Simulation summary

1. ordered Sn0.1Si0.4Ge0.5 (No. 44): SevenNet-0 (machine-learned potential) bulk modulus K 63 GPa
2. ordered VSe0.5S0.5 (No. 59): PET-OMAD-S (machine-learned potential) V/N 14 Å³ per atom
3. Zr3N4 (No. 227): PET-MAD-S 1.6+D3(BJ) (machine-learned potential) Voigt–Reuss–Hill shear modulus 96.98 GPa, Hill-averaged Young's modulus 253.7 GPa, c11 319.5 GPa, c12 171.1 GPa, c44 116.0 GPa, polycrystalline Poisson's ratio ν (Hill average) 0.308; vs observed: Zr3N4 (Pnma): Young's modulus 171.5 GPa (film, mean of five paired hardness and modulus readings)
4. Hf8C3N3 (No. 8), Cm ordering, 67% unlike pairs: SevenNet-0 (machine-learned potential) (remark: without LO-TO splitting) highest optical phonon frequency at Γ 625 cm⁻¹
5. ordered Ga0.5Al0.5BN2 (No. 8), (001) biaxial strain, ε = +1.2%: GGA-PBEsol V/N 8 Å³ per atom
6. Mo3Nb2VS12, free-standing 2D crystal, -1.5% equibiaxial in-plane strain: GGA-PBE mean NN distance 2.393 Å, height difference Δz between the highest and lowest atoms 3.169 Å, shortest bond length from V to its first coordination sphere 2.350 Å, longest V bond length in the first coordination shell 2.382 Å
7. B3Al3PSb5 (No. 156): PET-MAD-S 1.6 (machine-learned potential) (remark: without LO-TO splitting) highest optical phonon frequency at Γ 635 cm⁻¹
8. SnSb2Te4, sheet: DFT-LDA conduction band minimum below the vacuum level 4.5 eV
9. Pb2AlNbO6 (P4/mmm), +1% biaxial strain in the (001) plane: HSE06@PBE calculated min. direct gap 2.404 eV
10. ordered Na0.5Li0.5NbO3 (No. 146), -1% [0001] uniaxial strain: PET-OMAD-S+D3(BJ) (machine-learned potential) V/N 11 Å³ per atom
11. ordered Hf0.8Zr0.2Se2 (No. 164): optB88-vdW calculated min. direct gap 1.059 eV
12. Hf3SnO8 (No. 15): SevenNet-l3i5 (machine-learned potential) V/N 11 Å³ per atom
13. In2AlP2Sb (No. 44), (001) biaxial strain, ε = -1%: GGA-PBEsol V/N 26 Å³ per atom
14. Fe2Co4ZnSi (R-3m): GGA-PBEsol E_form -0.3 eV atom⁻¹
15. orthorhombic MnNiGe (Pnma), +3.6% uniaxial strain along [010], other dimensions held: GGA-PBE net magnetization 1.0 μB per atom
16. Ta3Ru2 (No. 123), (100) biaxial strain, ε = -0.5%: GGA-PBEsol V/N 16 Å³ per atom
17. ScInGa2O6 (R3), +1.5% biaxial strain in the (0001) plane, other dimensions held: r2SCAN meta-GGA effective mass of electrons 0.29 mₑ
18. monoclinic CuF2, -1.5% [001] uniaxial strain: GGA-PBE (remark: not the ground state; doubtful) average lateral strain 0.625 %
19. Fe2CuPtB4 (No. 6): GGA-PBEsol density of states N(E) averaged over approximately EF ± 0.2 eV 0.474 states/eV per atom, spin polarisation in the vicinity of the Fermi level -3.97 %, max. atomic spin moment ms 0.612 μB
20. ordered CrHf0.5Zr0.5N2 (No. 10): WC density of states N(E) averaged over approximately EF ± 0.2 eV 0.231 states/eV per atom, spin polarisation in the vicinity of the Fermi level -81.81 %, max. atomic spin moment ms 2.051 μB
21. zinc-blende ZnO: RPBE energy relative to wurtzite 7.74 meV/atom
22. SrCuNiAs2 (No. 119), -1.5% [100] uniaxial strain: GGA-PBEsol lattice parameter c 10.49 Å, volumetric mass density 6.807 g/cm3, mean NN distance 2.549 Å, shortest bond length from As to its first coordination sphere 2.383 Å, longest As bond length in the first coordination shell 2.399 Å, average lateral strain 0.710 %
23. SnSi5Ge5C (No. 6), -1% [100] uniaxial strain: GGA-PBEsol calculated bandgap energy 0.0 eV
24. olivine LiCoPO4: rev-vdW-DF2 V/N 10 Å³ per atom; vs observed: volume 10.15 Å³/atom (298 K, diffraction)
25. SiCO4 (No. 5), at p = 2.5 GPa: GGA-PBE V/N 12 Å³ per atom
26. KNaSeO4 (P-3m1): mBJ calculated bandgap energy 6.6 eV
27. Hf3Se5Te, free-standing 2D crystal, -1.6% uniaxial strain along the shortest lattice vector: HSE06@PBE calculated bandgap energy 1.0 eV
28. K6OBr4 (No. 167): MACE-MPA-0+D3(BJ) (machine-learned potential) E_form -1.8 eV atom⁻¹
29. ordered PbTe0.75S0.25 (No. 65): r²SCAN+rVV10 calculated bandgap energy 0.0 eV
30. PbSnSTe (No. 12), -0.5% [010] uniaxial strain: GGA-PBE (remark: doubtful: the gap is so narrow that the bands may be crossed or inverted) calculated bandgap energy 0.1 eV
31. NbW (No. 65), -1.5% [010] uniaxial strain: GGA-PBE (remark: without LO-TO splitting) highest optical phonon frequency at Γ 224 cm⁻¹
32. Ag6GeCrS8 (No. 6): HSE06 hybrid DFT calculated min. direct gap 1.057 eV